Simulation summary

Crystal, Space group, Case, lab value, Method, Remark, Result
Mn5B2Si, I4/mcm, -, "saturation moment per atom 0.7664 μB (polycrystal, 5 K, SQUID magnetometry)", vdW-DF, -, net magnetic moment μ 1.02 Bohr magnetons per atom
ordered CdS₀.₈Se₀.₂, "I4/mmm, no. 139", -, -, PBE, -, cell volume per atom 21.6 Å3/atom
SnAs₂Se₂Te₂, -, "two-dimensional crystal, at the lattice parameters of SnSb₂Se₂Te₂", -, LDA, doubtful, density of states N(E) averaged over approximately EF ± 0.2 eV 0.112 states/eV per atom
LuCuNiO₄, "C2/c, no. 15", -, -, PBE+U, -, unit cell dimension a 7.340 angstrom; lattice parameter b 9.563 angstrom; lattice constant c 5.632 angstrom; conventional unit cell angle β 130.5 degrees